Computed values

Al<sub>2</sub>O<sub>4</sub>Zn spinel by LDA => calculated widest gap near the Fermi level 3.998 eV, calculated gap between filled and empty levels 3.998 eV
Bi<sub>2</sub>O<sub>2</sub>Sr<sub>2</sub>Te<sub>3</sub> (C2/m, monoclinic) by B3LYP => calculated widest gap near the Fermi level 1.777 eV, calculated gap between filled and empty levels 1.777 eV
Cd<sub>3</sub>Se<sub>7</sub>Zn<sub>4</sub> (R3, rhombohedral), substitutional mercury on the cadmium site, 1 in 6 by r2SCAN => calculated widest gap near the Fermi level 1.267 eV, calculated gap between filled and empty levels 1.267 eV
Bi4Ta2O11 (P-1), Zn substituting for Bi (site 3 of 4), 1 in 8 by HSE06 => calculated widest gap near the Fermi level 2.635 eV, calculated gap between filled and empty levels 0.907 eV, net spin moment of the cell 1 μB, largest spin moment on one atom 0.165 μB
α-O<sub>8</sub>V<sub>2</sub>Zn<sub>3</sub>, substitutional silver on the zinc site (site 2 of 2), 1 in 6 by HSE06 => calculated widest gap near the Fermi level 1.876 eV, calculated gap between filled and empty levels 1.876 eV, net spin moment of the cell 1 μB, largest spin moment on one atom 0.542 μB [experiment: undoped O8V2Zn3 (Cmce): band gap 2.96 eV (powder, UV-vis absorption edge with integrating sphere)]
CaFeO<sub>6</sub>Te (P312, trigonal) by r2SCAN0 (remark: doubtful: the run may have ended in a false, metastable or unconverged electronic or spin state) => calculated widest gap near the Fermi level 3.523 eV, calculated gap between filled and empty levels 3.523 eV, largest spin moment on one atom 2.083 μB
Mg3MoO6 (R3), neutral Mo vacancy, 70-atom cell by HSE06 (remark: doubtful) => calculated widest gap near the Fermi level 1.941 eV
Pt<sub>3</sub>Se<sub>8</sub>Sn (P2/m, monoclinic), neutral platinum vacancy (site 2 of 3), 24-atom cell by HSE06+D3(BJ) (remark: doubtful: a missing or small moment may come from starting with too little spin, or none) => calculated widest gap near the Fermi level 0.209 eV, calculated gap between filled and empty levels 0.000 eV
Ca<sub>5</sub>O<sub>6</sub>Zn (C2/m, monoclinic), substitutional bismuth on the calcium site (site 3 of 3), 1 in 20 by HSE06 => calculated widest gap near the Fermi level 3.793 eV, calculated gap between filled and empty levels 0.000 eV
Ge<sub>2</sub>PdPtTi<sub>2</sub> (Pm, monoclinic), neutral germanium vacancy (site 7 of 8), 48-atom cell by HSEsol => calculated widest gap near the Fermi level 0.221 eV, calculated gap between filled and empty levels 0.000 eV
ordered In<sub>0.8</sub>Al<sub>0.2</sub>P<sub>0.8</sub>Sb<sub>0.2</sub> (Imm2, orthorhombic) by HISS => calculated widest gap near the Fermi level 1.277 eV, calculated gap between filled and empty levels 1.277 eV
RbCuC2 (P42/mmc), Ge substituting for C, 1 in 16 by B3PW91 => calculated widest gap near the Fermi level 2.518 eV, calculated gap between filled and empty levels 2.518 eV